Compound, Space group, System, experiment, Method, Volume [Å³/atom]
monoclinic Ca2 Fe1 La1 Mn1 Nb2 O12 Sr1, "Cc, no. 9", -, -, r2SCANh, 12.5
monoclinic In1 Nb1 Sn1, "P2/m, no. 10", without spin polarization, -, r2SCAN, 21.6
tetragonal Fe1 Mn1 N2, "P4̄m2, no. 115", -, -, r2SCAN, 10.8
tetragonal Ni4 Sb4 Ti1 V1 Zn2, "P4̄2m, no. 111", -, -, r2SCAN, 17.0
triclinic Ca1 Mo1 Ni1 O6, "P1̄, no. 2", -, -, r2SCAN+U, 12.5
rhombohedral Ge1 N2 S1 Si1, "R3̄m, no. 166", -, -, r2SCAN+rVV10, 12.7
triclinic Ge1 Ta2 Te6, "P1̄, no. 2", without spin polarization, -, r2SCAN+rVV10, 28.5
cubic Fe3 Ga1 O6, "Ia3̄, no. 206", -, -, r2SCAN+U, 10.3
CaAlSn5, P-3m1, -, -, r2SCAN, 31.3
AlPO4, I-4, -, volume = 12.94 Å³/atom (diffraction), r2SCAN, 15.4
monoclinic Ni4 P1 Se4 Y1, "C2/m, no. 12", -, -, r2SCAN+rVV10, 19.6
monoclinic As2 Au2 Ni1, "P2/m, no. 10", -, -, r2SCAN+rVV10, 16.7